r2SCAN predicts that SrAuSb (space group P6_3/mmc, No. 194) has a bulk modulus of 54 GPa.
r2SCAN gives a (31-2)-oriented surface of BePO2N (space group Cm, No. 8) (remark: may be polar) a surface energy σ of 1.72 J/m2.
r2SCAN gives Zr4N3H (space group R3m, No. 160) a net magnetic moment μ of 0.00 μB per atom.
r2SCAN predicts that ScAl4 (space group Cmmm, No. 65) has an average volume per atom of 16.9 Å³/atom.
HSE06+D3 predicts that BiCuSe2 (space group Pnma, No. 62) has a formation energy from the elements of -0.31 eV/atom. In experiments on BiCuSe2 (phase not stated), the formation enthalpy is -0.2744 eV/atom (298 K, EMF).
r2SCAN gives CaAg2S2 (space group P-3m1, No. 164) a bulk modulus of 66 GPa.
r2SCAN gives HgZnSeS (space group I2_12_12_1, No. 24) a r2SCAN-calculated ε_inf of 7.99.
PBEsol gives W2Mo2C3 (space group P6_3/mmc, No. 194) a calculated density of 12.71 g/cm³, a ΔE vs. competing phases of 95 meV/atom and a DOS at EF of 0.33 per eV per atom.
r2SCAN+U predicts that Ba2YCoO5 (space group P2_1/c, No. 14) has a max. atomic moment of 2.78 Bohr magnetons, a saturation magnetisation μ_0M_s of 0.00 T and a ferromagnetic stabilization energy relative to the lowest competing magnetic order of -4 meV per magnetic atom.
r2SCAN+rVV10 gives Li8(NO3)6(O2) (space group C2/c) a net magnetic moment μ of 0.00 μB per atom.
r2SCAN+rVV10 predicts that the (001) surface of SiTe4 (space group P-4) has a surface energy σ of 0.16 J/m2.
HSE06 predicts that MgMo2O6 (space group P4_2/mnm, No. 136) has a computed minimum direct band gap of 2.50 eV and a computed fundamental gap including spin–orbit effects of 2.20 eV.
HSE06 predicts that SrZnO2 (strontium zinc oxide) (space group Pnma, No. 62) has a computed minimum direct band gap of 3.89 eV. When SrZnO2 (Pnma) is measured, the band gap is 3.95 eV (nanostructure, optical absorption edge).
r2SCAN+rVV10 gives CuCdMnPtO6 (space group Pmma, No. 51) a modulus of rigidity (G) of 70 GPa and a Young's modulus of elasticity of 190 GPa.
the Boltzmann equation for a metal (r2SCAN, scaled by Ziman's formula, with PBEsol's spin-orbit correction) gives PdPtBe2 (space group P4/mmm, No. 123) (spin-orbit: if heavy) a phonon-limited electrical resistivity at 77 K from the Ziman formula of 1.14 μΩ cm.
HSE06 predicts that Ba3SrO4 (space group R3m, No. 160) has an average volume per atom of 20.3 Å³/atom.
r2SCAN predicts that ScWC (space group F-43m) (remark: the magnetic order is undecided) has a max. atomic moment of 0.08 Bohr magnetons, a saturation magnetisation μ_0M_s of 0.07 T and an absolute spin polarisation at the Fermi level of 8 %.
r2SCAN, Reuss's bound at 300 K predicts that CaPt3O6 (space group Immm, No. 71) has a bulk modulus (Reuss bound) at 300 K calculated with r²SCAN of 179.5 GPa.
r2SCAN+rVV10 predicts that Cs5AgSi3Te9 (space group P2_13, No. 198) has a formation energy from the elements of -0.66 eV/atom.
r2SCAN+U gives Ni3MnO4 (space group Pm-3m, No. 221) (temperature: 300, grain: 20) (remark: without scattering by spins) a maximum directional κL at 300 K from the r2SCAN+U phonon Boltzmann transport equation of 27.77 W/(m K), an average lattice thermal conductivity of the isotopically pure crystal at 300 K (BTE, r2SCAN+U) of 28.24 W/(m K), a κL along a at 300 K (BTE, r2SCAN+U) of 27.77 W/(m K), a lattice thermal conductivity along the b axis at 300 K (BTE, r2SCAN+U) of 27.77 W/(m K) and a κph ∥ c (300 K, BTE, r2SCAN with Hubbard U) of 27.77 W/(m K).
r2SCAN gives TlGdTi2O6 (space group Cmc2_1, No. 36) a net magnetic moment μ of 0.00 μB per atom.
PBEsol gives HfNbN (space group P4/mmm, No. 123) a formation energy from the elements of -1.24 eV/atom.
r2SCAN gives Li4NbO4 (space group P2/c, No. 13) (wavelength: 633, thickness: 10) an a* value of 18, a CIE b* of -9, a CIELAB chroma of 20, a solar absorptance αs (flat surface) of 71 %, a daylight transmittance at a film thickness of 10 nm of 95 % and a spectral width of the hyperbolic region of 0.27 eV.
r2SCAN+U gives a (100)-oriented surface of Y4Ni3ZrO14 (space group Pmna, No. 53) (no spin) a surface energy σ of 1.86 J/m2.